Calculated properties

Task: estimate the DFT (PBE) result for W2TiVO8 (#47) ((001) plane strained biaxially by -3%) (remark: doubtful).
Answer: volume 10.3 Å³/atom

Task: estimate the DFT (PBE) result for simple cubic Ge.
Answer: density 6.066 g/cm³, mean distance to the nearest neighbour 2.709 Å, lattice constant a 2.709 Å and mean distance from the Ge site to its 6 nearest neighbours 2.709 Å
In experiments on Ge (α, Fd-3m), the density is 5.32 g/cm³.

Task: estimate the DFT (PBE) result for Pb8S6SeTe (#166) (uniaxial [0001] strain of -1.5%, laterally clamped).
Answer: mean distance to the nearest neighbour 3.017 Å, shortest distance from S to its first shell of neighbours 2.991 Å and longest distance from S to its first shell of neighbours 3.005 Å

Task: estimate the DFT (PBE) result for Al2PAs (R3m) (at 8 GPa).
Answer: lattice constant a 3.855 Å, lattice constant c 18.89 Å, density 3.276 g/cm³, mean distance to the nearest neighbour 2.341 Å, shortest distance from Al to its first shell of neighbours 2.320 Å and longest distance from Al to its first shell of neighbours 2.401 Å

Task: estimate the vdW-DF-cx result for CsRbFCl (P4mm) (+0.5% uniaxial strain along [110]).
Answer: volume 33.7 Å³/atom

Q: What does DFT (PBE) give for VMo2GeSi5 (#107)?
A: The volume is 13.7 Å³/atom.

Task: estimate the RPBE result for Cs2HfMgBr6 (#164).
Answer: volume 36.7 Å³/atom

Q: What does DFT (r2SCAN) give for marcasite-type OsP2 ([100] axis strained uniaxially by +2%) (remark: doubtful)?
A: The static permittivity is 27.9.

Task: estimate the DFT (PBE) result for CsV2PtAu (#14).
Answer: energy of formation 0.32 eV/atom

Q: What does SCAN give for ordered W0.5Mo0.5O3 (#74) (at 4 gigapascals)?
A: The calculated band gap is 0.48 eV.

Q: What does DFT (PBEsol) give for BaPbSn2O6 (#107) (in the unit cell of BaPbTi2O6)?
A: The calculated smallest direct gap is 2.298 eV.

Task: estimate the DFT (PBEsol) result for Fe5Co2PtNi2 (P4mm).
Answer: calculated band gap 0.00 eV

Task: estimate the PBE+D3(BJ) result for NaH4GaO4 (P2/m).
Answer: mean distance from the Na site to its 6 nearest neighbours 2.355 Å

Task: estimate the DFT (PBE) result for PbHfO2S (#25) (at 16 gigapascals) (remark: doubtful).
Answer: calculated band gap 1.21 eV

Task: estimate the DFT (PBEsol) result for ordered In0.5Ga0.5Bi (#115).
Answer: volume 34.7 Å³/atom

Task: estimate the PET-OMAD-S (machine-learned potential) result for Hf3VC2N2 (#160).
Answer: lowest optical phonon at the zone centre (negative if imaginary) 91.21 cm⁻¹

Q: What does DFT (PBE) give for BiRuO3 (#160) (remark: doubtful: it includes the strain energy of another functional's geometry)?
A: The energy of formation is -0.79 eV/atom.

Q: What does PET-OMat-S+D3(BJ) (machine-learned potential) give for Mg2SnSiN4 (#82) (remark: without LO-TO splitting)?
A: The top optical phonon is 769 cm-1.

Q: What does DFT (PBEsol) give for VSnAs2Cl2 (#10) (at 0.5 gigapascals)?
A: The density of states within about 0.2 eV of the Fermi level is 0.543 states/eV per atom, the spin polarisation near the Fermi level is 37.73 % and the largest spin moment on one atom is 1.211 μB.

Task: estimate the DFT (PBEsol) result for ZrMnNi2 (#38).
Answer: net moment 0.93 μB/atom

Task: estimate the HSE06@PBE result for AuAlAsI (#160) ((0001) plane strained biaxially by -0.8%).
Answer: calculated band gap 1.67 eV

Q: What does DFT (PBE) give for CuGaSeTe (#9) ((100) plane strained biaxially by +2%)?
A: The lattice constant a is 8.317 Å, the lattice constant b is 8.496 Å, the lattice constant c is 7.300 Å, the density is 5.399 g/cm³, the mean distance to the nearest neighbour is 2.515 Å and the shortest distance from Cu to its first shell of neighbours is 2.461 Å.

Q: What does DFT (PBEsol) give for NbAs (I41md) (-3% biaxial strain in the (100) plane)?
A: The calculated band gap is 0.00 eV.
In the lab, unstrained NbAs (I41md) shows a band gap of 0 eV (metallic, no gap).

Task: estimate the DFT (PBE) result for Rb4PtPdF12 (#166) (at 3 gigapascals).
Answer: volume 16.6 Å³/atom